First-principles data

DFT-PBEsol run on germanium carbide in R3m, no. 160 finished: volume = 12 Å^3/atom
SOGGA run on TaRuIrAl in Pmmm, no. 47 finished: volume = 15 Å^3/atom
DFT (LDA) run on SrCaAuSb in F-43m, no. 216, +0.75% uniaxial strain along [100] finished: volume = 26 Å^3/atom
r²SCAN+rVV10 run on Ga9NAs8 in P31m, no. 157, +1.6% biaxial strain in the (10-10) plane finished: volume = 21 Å^3/atom
DFT-PBEsol run on CdGeTeO6 in P312, no. 149 finished: volume = 12 Å^3/atom
r²SCAN+D3(BJ) run on PdSe2Br6 in P-1, no. 2, at 4 GPa finished: volume = 26 Å^3/atom
PET-OMAD-S (machine-learned potential) run on iron tetraboride in Pnnm, no. 58 finished: volume = 7 Å^3/atom; vs measured: volume = 7.28 Å³/atom (diffraction)
DFT-PBEsol run on TaNbWAg3 in Pm finished: volume = 17 Å^3/atom
PET-OMAD-S+D3(BJ) (machine-learned potential) run on W3MoS3Se5 in P3m1, no. 156, +2% biaxial strain in the (0001) plane finished: volume = 18 Å^3/atom
HSEsol+SOC run on chalcopyrite ZnGeP2 in I-42d, +0.5% biaxial strain in the (110) plane finished: volume = 20 Å^3/atom; vs measured: unstrained ZnGeP2 (I-42d): volume = 20.05 Å³/atom (diffraction)
DFT-HSE06 run on Sn2Si2CGe3 in Amm2, at 8 GPa finished: volume = 20 Å^3/atom
HISS run on Nb4AlC2P in P-6m2 finished: volume = 14 Å^3/atom
DFT-PBEsol run on Sn2GeSe3 in P3m1, no. 156 finished: volume = 25 Å^3/atom
PET-OMat-S (machine-learned potential) run on CoMoN2 in P6_3mc, no. 186 finished: volume = 10 Å^3/atom
DFT-PBEsol run on InGeGaTe3 in C2 finished: volume = 26 Å^3/atom
SCAN run on ScTaAl4 in F-43m finished: volume = 16 Å^3/atom
DFT-r2SCAN run on Heusler HfNi2Al finished: volume = 14 Å^3/atom
PET-OMAD-S (machine-learned potential) run on CdInPSe in R3m, no. 160 finished: volume = 27 Å^3/atom
SevenNet-l3i5 (machine-learned potential) run on InGa2BN4 in R3m, no. 160 finished: volume = 11 Å^3/atom
SevenNet-l3i5 (machine-learned potential) run on Sr3Al2SnGe in Imm2, no. 44 finished: volume = 30 Å^3/atom
DFT (LDA) run on antifluorite magnesium silicide finished: volume = 21 Å^3/atom; vs measured: volume = 21.22 Å³/atom (diffraction)
DFT-HSE06 run on Zr2Al3 in Fdd2, no. 43 finished: volume = 19 Å^3/atom
r²SCAN+D4 run on Ca2MgO3 in Immm, no. 71, at 4.5 GPa finished: volume = 12 Å^3/atom
DFT-PBEsol run on Pd3Al in Immm finished: volume = 14 Å^3/atom
MS0 run on TaRuNiCu in Pmmm finished: volume = 13 Å^3/atom
HSE06+D3 run on Ag2HfBr2Cl4 in C2/m finished: volume = 28 Å^3/atom
DFT-PBEsol run on SrCa2Ga in P4mm, no. 99 finished: volume = 34 Å^3/atom
DFT-PBEsol run on RbBrF2 in P6_3/mmc, no. 194, -2% biaxial strain in the (0001) plane finished: volume = 26 Å^3/atom
DFT-PBEsol run on nickel germanide in Pm-3m, no. 221 finished: volume = 13 Å^3/atom; vs measured: NiGe (Pnma): volume = 13.40 Å³/atom (diffraction)
PET-OMAD-S (machine-learned potential) run on Cs2PtCl2Br2 in Pmm2, no. 25, -1% biaxial strain in the (001) plane finished: volume = 38 Å^3/atom
PET-OMAD-S (machine-learned potential) run on CuBS2 in I-42d finished: volume = 14 Å^3/atom
AM05 run on MgHgSi2As4 in I-4, no. 82 finished: volume = 24 Å^3/atom